First-principles data

A 2D sheet of In₆TeS₂Se₃ (biaxial strain ε_∥ = +1.2%) was studied in DFT-PBE (remark: doubtful), where its E_vac − E_CBM equals 4.54 eV.
intermetallic VPd₁₅Ga₂Al₂ (No. 123) was studied in DFT-PBE, where its highest spin magnetic moment among all atomic sites equals 0.000 μB.
SnOS (No. 156) was studied in rev-vdW-DF2 (remark: without LO-TO splitting), where its top zone-centre optical mode equals 380 cm-1.
Ga3AlO6 (Cm) (-1.6% uniaxial strain along [010]) was studied in GFN1-xTB (tight binding), where its E_strained − E_unstrained equals 1.610 meV per atom and its applied uniaxial stress (σ > 0 for tension) equals -2.959 GPa.
ordered Si₀.₇₅Sn₀.₂₅ (No. 225) was studied in GFN1-xTB (tight binding), where its cell volume per atom equals 17.1 Å^3/atom.
Within DFT-PBE, Co3InN (Pm-3m) (-1% uniaxial strain along [111]) is found to have a magnetization M of 0.57 μB/atom.
Within DFT-PBEsol, SrGeTeS₆ (No. 162) (remark: doubtful) is found to have a density of electronic states g(E) within roughly 0.4 eV on either side of the Fermi level of 0.617 states/eV per atom.
the potassium scandium lead oxide KScPb₂O₆ (No. 38) (4 GPa) was studied in PW91 (remark: doubtful), where its density of electronic states g(E) within roughly 0.2 eV on either side of the Fermi level equals 0.086 states/eV per atom.
intermetallic MoPt (No. 187) (-1% (0001) biaxial strain) was studied in PET-OMat-S (machine-learned potential), where its E_strained − E_unstrained equals 3.809 meV per atom and its mean in-plane normal stress in the tension-positive convention equals -3.936 GPa.
Within rigid-ion Morse (force field), the manganese zirconium oxide MnZrO₃ (No. 161) is found to have a Voigt–Reuss–Hill shear modulus of 93.07 GPa, a VRH Young's modulus of 237.5 GPa, a Poisson's ratio (Voigt–Reuss–Hill average) of 0.276, a polycrystalline longitudinal elastic wave velocity v_l of 7.591 km/s, a transverse acoustic velocity v_T in polycrystalline form of 4.223 km/s and an elastic Debye temperature θ_D of 605.7 K.
HfZrSi2O8 (I-4m2) (-1.5% biaxial strain in the (001) plane) was studied in DFT-PBEsol (remark: doubtful), where its E_strained − E_unstrained equals 6.711 meV per atom.
As measured, GaAs (F-43m) has a longitudinal speed of sound of 5.24 km/s, a transverse speed of sound of 3.35 km/s (single crystal, 300 K, piezoelectrically active shear mode) and a Debye temperature of 360 K (effective value at 300 K). rock-salt gallium arsenide was studied in MACE-MPA-0 (machine-learned potential), where its polycrystalline longitudinal elastic wave velocity v_l equals 4.382 km/s, its transverse acoustic velocity v_T in polycrystalline form equals 2.364 km/s and its elastic Debye temperature θ_D equals 294.7 K.
Measurements on unstrained CuGaSe2 (I-42d) find a volume of 21.76 Å³/atom (293 K, diffraction). CuGaSe2 (P4/mmm) (-3% uniaxial strain along [001]) was studied in DFT-PBEsol, where its cell volume per atom equals 17.4 Å^3/atom.
Ti₂V₂Si₃Ge (No. 25) (uniaxially strained by +3% along [001]) was studied in DFT-PBEsol, where its cell volume per atom equals 13.8 Å^3/atom.
Within DFT-PBEsol, Sn₂GeTe₃ (No. 164) (under biaxial strain of +2% in the (11-20) plane, other dimensions fixed) is found to have a mean nearest-neighbor separation of 3.087 Å, a d_min(Ge–first shell) of 3.012 Å and a longest center-to-vertex distance in the Ge coordination polyhedron of 3.042 Å.
ordered Ga₀.₅Al₁.₅O₃ (No. 8) was studied in DFT-r2SCAN, where its hole effective mass m_h* harmonically averaged over directions equals 3.944 m_e.
Within DFT-PBE, BaPbO₂S (No. 123) (1.5 GPa) is found to have a cell volume per atom of 20.1 Å^3/atom.
Within HSE06@PBE, MoSeTe (No. 164) is found to have a computed electronic band gap of 0.77 eV.
Within DFT-PBE, a 2D sheet of tin selenide is found to have an ionisation energy of 4.39 eV.
intermetallic CoZnAl (No. 216) was studied in MACE-MPA-0 (machine-learned potential), where its incompressibility equals 109 GPa.
Experimentally, GaP (F-43m) has a volume of 20.24 Å³/atom (diffraction). Within revPBE+D3(BJ), wurtzite GaP (P63mc) is found to have a cell volume per atom of 20.4 Å^3/atom.
Experiment gives Au (Fm-3m) a bulk modulus of 171 GPa. gold (No. 225) was studied in DFT-r2SCAN, where its incompressibility equals 155 GPa.
Within DFT-PBE, In₃GaP₂As₂ (No. 8) (under biaxial strain of +1.6% in the (010) plane, other dimensions fixed) is found to have an E_strained − E_unstrained of 5.460 meV per atom and a mean in-plane normal stress in the tension-positive convention of 2.042 GPa.
ordered Ge₁.₅Si₁.₅N₄ (No. 146) (-1.2% (10-10) biaxial strain) was studied in HSE06@PBE, where its computed electronic band gap equals 4.46 eV.
InAl₅Sb₂As₄ (No. 25) was studied in DFT (LDA), where its computed electronic band gap equals 0.53 eV.
Within GLLB-SC, InTeI (No. 14) is found to have a m_e* of 1.29 m_e.
intermetallic ZrTi₂ (No. 191) (+1% (0001) biaxial strain) was studied in SevenNet-0 (machine-learned potential) (remark: without LO-TO splitting), where its top zone-centre optical mode equals 133 cm-1.
Experimentally, InN (P63mc) has a bulk modulus of 144 GPa (wurtzite, X-ray diffraction). Within DFT (LDA), wurtzite indium nitride is found to have an incompressibility of 146 GPa.
MoWO6 (P4/mmm) (+1% biaxial strain in the (001) plane) was studied in DFT (LDA), where its cell volume per atom equals 13.7 Å^3/atom.
barium indate (No. 25) was studied in DFT (LDA) (remark: doubtful: it includes the strain energy of another functional's geometry), where its relative energy vs. the Ima2 polymorph equals 56.47 meV per atom.
SiGe₃N₄O₂ (No. 1) (uniaxially strained by +0.8% along [010]) was studied in DFT-PBE, where its longest center-to-vertex distance in the Si coordination polyhedron equals 1.750 Å and its mean transverse normal strain equals -0.194 %.
intermetallic CuAuSn₈ (No. 21) was studied in PET-OMat-S (machine-learned potential), where its incompressibility equals 47 GPa.